{"compound": "CuAu-type copper indium diselenide", "lab value": "CuInSe2 (I-42d): volume = 24.26 Å³/atom (diffraction)", "method": "PET-MAD-S 1.6 (machine-learned potential)", "volume [Å³/atom]": 24.6}
{"compound": "trigonal ordered Ge₀.₅Si₀.₅O₂", "space_group": "P3, no. 143", "system": "P3 order with 50% unlike pairs", "method": "DFT (PBEsol)", "remark": "doubtful: it includes the strain energy of another functional's geometry", "energy relative to the P321 order [meV/atom]": 4.147}
{"compound": "Ca2Cr2O5", "space_group": "Pbam", "system": "-2% biaxial strain in the (001) plane", "method": "HSE06 hybrid DFT", "remark": "not the ground state", "largest spin moment on one atom [μB]": 2.829}
{"compound": "trigonal ordered BaZr₀.₅Ti₀.₅S₃", "space_group": "P3̄m1, no. 164", "system": "-2.4% biaxial strain in the (11-20) plane", "method": "DFT (PBEsol)", "computed band gap [eV]": 0.00}
{"compound": "rhombohedral C₈Si₇Ta", "space_group": "R3m, no. 160", "method": "DFT (PBE)", "volume [Å³/atom]": 11.0}
{"compound": "tetragonal FMnSbSr", "space_group": "P4/nmm, no. 129", "system": "-0.75% biaxial strain in the (001) plane", "method": "r2SCAN meta-GGA", "strain normal to the (001) plane [%]": 0.830}
{"compound": "triclinic Li₂NiO₈W₂", "space_group": "P1̄, no. 2", "system": "-1% biaxial strain in the (010) plane", "lab value": "Li2NiO8W2 (P-1): ordered moment = 1.8 μB (for Ni, at 1.5 K, by neutron diffraction, on a powder)", "method": "DFT (PBE)", "largest spin moment on one atom [μB]": 1.630}
{"compound": "FeAuNi2", "space_group": "Pmma", "method": "DFT (PBEsol)", "net moment [μB/atom]": 1.10}
{"compound": "CdI2-type magnesium iodide", "space_group": "P3̄m1, no. 164", "method": "PBE+D3(BJ)", "bulk modulus [GPa]": 18}
{"compound": "MgZn5O6", "space_group": "P3m1", "system": "-1% uniaxial strain along [1-100]", "method": "DFT (PBEsol)", "volume [Å³/atom]": 11.8}
{"compound": "rhombohedral BiSbSe₃", "space_group": "R3m, no. 160", "method": "PBE+D3(BJ)", "bulk modulus [GPa]": 40}
{"compound": "monoclinic Cr₂HfO₉Sr₃", "space_group": "C2/m, no. 12", "method": "PBE+U", "net moment [μB/atom]": 0.13}
{"compound": "cubic ordered InSb₀.₇₅P₀.₂₅", "space_group": "P4̄3m, no. 215", "method": "DFT (PBEsol)", "remark": "without LO-TO splitting", "top optical phonon [cm-1]": 274}
{"compound": "Sr3Al2Sn2", "space_group": "Immm", "method": "r2SCAN meta-GGA", "density of states within about 0.2 eV of the Fermi level [states/eV per atom]": 0.273}
{"compound": "Sc2GeSiO7", "space_group": "Cm", "system": "-1.6% biaxial strain in the (001) plane", "method": "DFT (PBE)", "computed band gap [eV]": 4.62}
{"compound": "AlNaO₆Si₂ jadeite", "system": "-1.5% biaxial strain in the (001) plane", "method": "DFT (PBE)", "mean electron mass [m_e]": 0.43}
{"compound": "InAlN2", "space_group": "P3m1", "method": "revPBE", "volume [Å³/atom]": 13.6}
{"compound": "rhombohedral AlHf₃PbZr₃", "space_group": "R3̄, no. 148", "method": "r2SCAN meta-GGA", "volume [Å³/atom]": 21.7}
{"compound": "monoclinic InO₃Sc", "space_group": "C2/m, no. 12", "method": "SevenNet-0+D3(BJ) (machine-learned potential)", "volume [Å³/atom]": 12.8}
{"compound": "Si2GeSn", "space_group": "P-4m2", "system": "+0.5% biaxial strain in the (110) plane", "method": "DFT (PBEsol)", "remark": "without LO-TO splitting", "top optical phonon [cm-1]": 375}
{"compound": "tetragonal Mg₂SrTl", "space_group": "P4/mmm, no. 123", "method": "PET-MAD-S 1.6 (machine-learned potential)", "remark": "doubtful: it relaxed to a cell whose proportions differ from the given one's by over 8%", "volume [Å³/atom]": 29.3}
{"compound": "KLiNb2O6", "space_group": "R3m", "system": "-1.6% biaxial strain in the (0001) plane", "method": "SCAN", "volume [Å³/atom]": 14.9}
{"compound": "tetragonal GaIn₂PSb₂", "space_group": "I4̄m2, no. 119", "system": "+2% uniaxial strain along [001]", "method": "PBE0", "computed smallest direct gap [eV]": 0.919}
{"compound": "half-Heusler titanium cobalt antimonide", "system": "+1.2% biaxial strain in the (111) plane", "method": "DFT (PBE)", "lowest optical phonon at the zone centre (negative if imaginary) [cm⁻¹]": 220.7, "mean electronic relative permittivity": 20.64, "long-wavelength refractive index (mean over directions)": 4.543}